{"formula": "GeH₃Cl", "sg": "Cmc2₁, no. 36", "case": "(001) in-plane biaxial strain of +2%, no out-of-plane cell relaxation", "xc": "HLE17", "remark": "doubtful", "harmonic average of the effective mass of holes over crystal directions [m0]": 2.364}
{"formula": "LuNbSe₄", "sg": "C2/c, no. 15", "xc": "r2SCAN meta-GGA", "ΔE_f [eV atom⁻¹]": -1.23}
{"formula": "Fe4Pt3Co", "sg": "C2/m", "xc": "PET-OMat-S (machine-learned potential)", "lowest optical phonon frequency at Γ (imaginary shown as negative) [1/cm]": 69.66}
{"formula": "HfTaAl", "sg": "P6₃/mmc, no. 194", "case": "at the lattice parameters of TiTaAl", "xc": "DFT (PBEsol)", "C33 [GPa]": 450.6, "C44 [GPa]": 81.69, "isotropic Poisson ratio (VRH)": 0.296, "aggregate compressional wave velocity V_P [km/s]": 5.184, "v_t (polycrystal) [km/s]": 2.789, "Debye temperature from elastic wave velocities [K]": 366.1}
{"formula": "BeAs₂", "sg": "C2/c, no. 15", "case": "at a pressure of 16 GPa", "xc": "revTPSS", "remark": "doubtful: the gap is so narrow that the bands may be inverted", "average electron effective mass [m0]": 0.35}
{"formula": "TiCoPtAl", "sg": "F-43m", "case": "+2.4% uniaxial strain along [001]", "xc": "r2SCAN+rVV10", "electronic density of states near the Fermi level (within about 0.2 eV) [states/eV per atom]": 0.205, "mean Fermi velocity ⟨v_F⟩ [10⁵ m/s]": 2.837, "spin polarisation near the Fermi level [%]": 79.31, "maximum spin magnetic moment on a single atom [Bohr magnetons]": 1.687}
{"formula": "Ba₂PrRuO₆", "sg": "I4/mmm, no. 139", "measured": "Ba2PrRuO6 (P21/c): ordered moment 2.2 μB (for Pr, give or take 0.1, at 7 K, by neutron diffraction)", "xc": "mBEEF", "electronic density of states near the Fermi level (within about 0.4 eV) [states/eV per atom]": 0.566, "spin polarisation near the Fermi level [%]": -3.66, "maximum spin magnetic moment on a single atom [Bohr magnetons]": 1.605}
{"formula": "LuScRh₂Te₂", "sg": "P4̄m2, no. 115", "xc": "r2SCAN meta-GGA", "cell volume per atom [Å³/atom]": 21.4}